## CsPbI2Br (Pnma)
vdW-DF3-opt2 results
ΔHf: -1.12 eV per atom

## rhombohedral PtTe (R-3m, #166)
RPBE results
longitudinal sound velocity: 2.23 km s⁻¹
transverse speed of sound: 1.22 km s⁻¹
Debye temperature θD: 128 K

## BaLa2ZnO5 (I4/mcm)
HSE06+D3 results
ion-clamped dielectric constant: 4.20

## monoclinic Pb5S2I6 (C2/m, #12)
HSE06+D3 results
theoretical band gap: 2.40 eV
experiment: optical gap = 2.0 eV (approximate value, reflection spectra)

## alpha-Bi2O2(SeO3) (Aem2), on the r2SCAN+rVV10 structure
r2SCAN results
remark: of the electrons alone, at long wavelengths
refractive index: 2.19
linear birefringence: 0.123

## Heusler Rh2MnGe (Fm-3m, #225)
PBE results
spin contribution to the Rh magnetic moment: 0.00 μ_B
spin contribution to the Mn magnetic moment: 3.55 μ_B

## full-Heusler Ni2VSn
rVV10 results
spin contribution to the V magnetic moment: 0.90 μ_B

## hexagonal Ti2InC (P63/mmc, #194)
PET-OMAD, harmonic, on a structure that the potential relaxed and DFT didn't results
remark: without LO-TO splitting
highest optical phonon frequency at Γ: 652 cm-1

## B31 nickel monosilicide
revPBE+D3 results
volume: 11.6 Å³/atom
experiment: volume = 12.10 Å³/atom (diffraction)

## hexagonal EuIn2As2 (P63/mmc, #194)
LAK results
spin contribution to the Eu magnetic moment: 6.90 μ_B

## B20 cobalt monosilicide
r²SCAN+D3 results
ΔHf: -0.55 eV per atom
experiment: formation enthalpy = -100.3 kJ/mol

## monoclinic K2EuGeSe5 (P21/c, #14)
rVV10 results
a-axis length: 11.968 Å
cell length b: 10.017 Å
unit-cell parameter c: 8.856 Å
interaxial angle β: 89.44 deg

## trigonal Mn4Nb2O9 (P-3c1, #165)
RPBE results
a-axis length: 5.360 Å
unit-cell parameter c: 14.611 Å
experiment: a = 5.329, c = 14.315 Å (diffraction)

## anatase (titanium dioxide)
PBE+D3 results
theoretical lowest direct bandgap: 2.45 eV
experiment: smallest direct gap = 3.5 eV (anatase)

## beta-manganese sulfide (F-43m, #216)
r2SCAN results
ΔHf: -1.12 eV per atom
experiment: formation enthalpy = -47.6 kcal/mol (β, sphalerite, 298 K)

## orthorhombic antimony selenide
PET-OMATPES (a learned potential that was trained on r²SCAN), at its own relaxed structure and not DFT's results
ΔHf: -0.29 eV per atom
experiment: formation enthalpy = -127.7 kJ/mol (298 K)

## corundum (alumina), on the r2SCAN structure
HISS results
theoretical lowest direct bandgap: 9.43 eV
experiment: band gap = 9.0 eV (sapphire)

## chalcopyrite magnesium silicon phosphide
PBE+D3 results
ΔHf: -0.43 eV per atom

## monoclinic sodium trititanate (P21/m, #11)
r²SCAN+rVV10 results
theoretical lowest direct bandgap: 3.60 eV
experiment: optical gap = 3.7 eV (pristine, undoped, UV-vis diffuse reflectance)

## filled skutterudite LaRu4Sb12
optB88-vdW results
a-axis length: 9.408 Å
experiment: a = 9.27 Å (filled skutterudite)

## rock salt nickel oxide
BEEF-vdW results
longitudinal sound velocity: 6.55 km s⁻¹
transverse speed of sound: 3.42 km s⁻¹
Debye temperature θD: 535 K
experiment: longitudinal speed of sound = 6.58 km/s (298 K), transverse speed of sound = 3.65 km/s (298 K), Debye temperature = 595 K (NaCl structure, calorimetric)

## half-Heusler MnNiSb (F-43m, #216)
r²SCAN+D4 results
longitudinal sound velocity: 4.96 km s⁻¹
transverse speed of sound: 2.73 km s⁻¹
Debye temperature θD: 353 K
experiment: Debye temperature = 312 K (bulk value, inelastic neutron scattering)

## natrotantite (Na2Ta4O11)
RPBE results
ΔHf: -2.58 eV per atom

## cubic potassium manganese fluoride
r2SCAN results
ΔHf: -3.00 eV per atom

## orthorhombic chromium monoboride (Cmcm, #63)
r²SCAN+D3 results
ΔHf: -0.45 eV per atom
experiment: formation enthalpy = -78.9 kJ/mol (orthorhombic, 298 K)

## BaTiSi3O9 (P-6c2)
rVV10 results
bulk modulus B0: 114 GPa
experiment: bulk modulus = 117.9 GPa (benitoite, low-pressure hexagonal, single crystal, single-crystal X-ray diffraction compression)

## monoclinic Ba6BiB3S12 (P21/c, #14), on the r2SCAN+rVV10 structure
G₀W₀@r²SCAN, plus r²SCAN's shift by spin-orbit coupling results
theoretical lowest direct bandgap: 3.69 eV

## orthorhombic terbium scandate (Pnma, #62)
HSE06+D3 results
a-axis length: 5.679 Å
cell length b: 7.826 Å
unit-cell parameter c: 5.388 Å
experiment: a = 5.454, b = 5.723, c = 7.915 Å (orthorhombic perovskite, single crystal, Pbnm setting, on the paper's own axes)

## ruthenium
r²SCAN+D3 results
effective isotropic shear modulus μ: 216 GPa
polycrystalline Young's modulus E: 538 GPa
Poisson coefficient ν in the isotropic approximation: 0.244
C11: 632 GPa
C12: 206 GPa
C13: 192 GPa
experiment: shear modulus = 172.6 GPa, Young's modulus = 410 GPa (293 K), Poisson's ratio = 0.25 (hcp), C11 = 563 GPa (hcp, 300 K), C12 = 187.8 GPa (hcp, single crystal, 298 K), C13 = 168 GPa (hcp, 300 K)

## hexagonal Bi2Ge3O9 (P63/m, #176)
B3LYP results
ΔHf: -1.59 eV per atom

## B1 lithium chloride
MS2 results
zone-center transverse-optic mode frequency ωTO: 201 cm-1
experiment: zone-centre TO phonon = 191 cm⁻¹ (table mostly at 300 K)

## chalcopyrite AgInSe2 (I-42d), on the r2SCAN+rVV10 structure
PBE0 results
theoretical band gap: 1.52 eV
experiment: band gap = 1.24 eV (chalcopyrite, 300 K)